Simulation summary

Compound & Symmetry & System & Functional & Result & experiment \\
\hline
BeAgVO4 & I-4 & neutral Ag vacancy, 35-atom cell & TASK & calculated maximum bandgap in the neighbourhood of the Fermi energy 2.819 eV; calculated HOMO-LUMO gap 0.000 eV & - \\
Mg2AgO6I & R3 & Cu substituting for Ag, 1 in 4 & DFT (PBEsol) & calculated maximum bandgap in the neighbourhood of the Fermi energy 2.165 eV; calculated HOMO-LUMO gap 0.000 eV & - \\
post-perovskite magnesium metagermanate & Cmcm & Ru substitutional on Ge, 1 of 6 replaced & HISS & calculated maximum bandgap in the neighbourhood of the Fermi energy 3.591 eV; calculated HOMO-LUMO gap 3.591 eV; total spin magnetic moment of the cell 2 Bohr magnetons & undoped MgGeO3 (Pbca): optical gap = 5.68 eV (polycrystal, 295 K, diffuse reflectance) \\
Rb2MgZnF6 & P4/mmm & neutral Mg interstitial, 30-atom cell & DFT (LDA) & calculated maximum bandgap in the neighbourhood of the Fermi energy 3.522 eV; calculated HOMO-LUMO gap 3.522 eV & - \\